DFT results

ScIrCoIn (F-43m), (110) surface, 4.4 Å film by HSE -> calculated band gap 0.00 eV
Mg8Ag6Sn (R-3, No. 148) by DFT-LDA (remark: doubtful: it includes the strain energy of another functional's geometry) -> formation energy -0.16 eV/atom
TaMo8 (I4/mmm, No. 139), lead-on-molybdenum substitution (next to 6 Mo and 2 Ta), on 1 of 24 sublattice sites by r²SCAN+SOC -> substitution energy 2.56 eV
Ti5Re2Mo (Pmm2, No. 25) by GGA-PBEsol -> bulk modulus 176 GPa
ordered Zr0.5Ti0.5Te2 (P2/m, No. 10), scandium-on-titanium substitution, on 1 of 4 sublattice sites by HSE06+D3(BJ) -> density of states within about 0.4 eV of the Fermi level 0.158 states/eV per atom
SiBiTe3 (R-3, No. 148), two-dimensional crystal, 3-layer by MS1 -> calculated smallest direct gap 1.269 eV; vs measured: bulk SiBiTe3 (R-3): band gap = 0.25 eV (infrared absorption edge)
KCd2F5 (100) (Immm, No. 71), 3.5-Å-thick slab by HSE -> ionization energy 8.21 eV
IrCo2Ga (F-43m, No. 216) by r²SCAN -> density of states within about 0.4 eV of the Fermi level 0.721 states/eV per atom, spin polarisation near the Fermi level -60.73 %, largest spin moment on one atom 1.979 μB
YPd4P2 (C2/m, No. 12) by r²SCAN -> density of states within about 0.4 eV of the Fermi level 0.364 states/eV per atom
YCuSi3 (P2/m, No. 10) by r²SCAN -> density of states within about 0.2 eV of the Fermi level 0.183 states/eV per atom
Ca2Rh4NiB4 (Fmmm, No. 69), zirconium-on-calcium substitution, on 1 of 8 sublattice sites by PET-MAD-S 1.6 (machine-learned potential) -> substitution energy 0.17 eV
MnMoP2 (P6_3/mmc, No. 194) by GGA-PBEsol -> density of states within about 0.2 eV of the Fermi level 0.492 states/eV per atom, spin polarisation near the Fermi level -16.29 %, shear modulus (Hill average) 131.7 GPa, Young's modulus (Hill average) 325.6 GPa, elastic constant C11 316.2 GPa, elastic constant C12 114.7 GPa
FrAuI2Cl (100) (I4/mmm, No. 139), 4.1-Å-thick slab by HISS -> ionization energy 6.71 eV
Hf2ZnC (10-10) (P6_3/mmc, No. 194), 8.4-Å-thick slab by r²SCAN -> surface energy 2.11 J/m2
Ni8Sb (001) (I4/mmm, No. 139), 3.6-Å-thick slab by r²SCAN -> calculated band gap 0.00 eV
Sc4Rh2CuZn (R-3m, No. 166) by HSE -> density of states within about 0.4 eV of the Fermi level 0.503 states/eV per atom
geikielite (MgTiO3), gold-on-magnesium substitution, on 1 of 8 sublattice sites by AM05 -> net spin moment of the cell 0.999 μB, largest spin moment on one atom 0.453 μB
Na4GaI5 (100) (C2/m, No. 12), 6.6-Å-thick slab by HISS -> electron affinity 2.28 eV
Fe5Si (10-10) (P-3m1, No. 164), 10.2-Å-thick slab by GGA-PBEsol -> density of states within about 0.2 eV of the Fermi level 0.892 states/eV per atom, spin polarisation near the Fermi level -22.47 %, largest spin moment on one atom 2.603 μB
ScNiCu (100) (Cmcm, No. 63), 7.9-Å-thick slab by PET-OMat-S (machine-learned potential) -> surface energy 1.57 J/m2
Pd12AuIn3 (P4/mmm, No. 123), neutral palladium vacancy (site 5 of 5), 32-atom supercell, referenced to the pure elements by r²SCAN+SOC (remark: doubtful: it includes the strain energy of another functional's geometry) -> formation energy 1.09 eV
Mo2Ru3Co3 (P-6m2, No. 187), niobium-on-molybdenum substitution (site 2 of 2), on 1 of 6 sublattice sites by GGA-PBEsol -> substitution energy -0.25 eV
Pb7Se5Te2 (C2/m, No. 12), neutral selenium vacancy (site 3 of 3), 42-atom supercell by HISS -> calculated widest gap near the Fermi level 0.685 eV, calculated gap between filled and empty levels 0.685 eV
TiMo2TaSi4 (Pmm2, No. 25), neutral antisite molybdenum on the titanium sublattice, 32-atom supercell by GGA-PBEsol -> density of states within about 0.4 eV of the Fermi level 0.517 states/eV per atom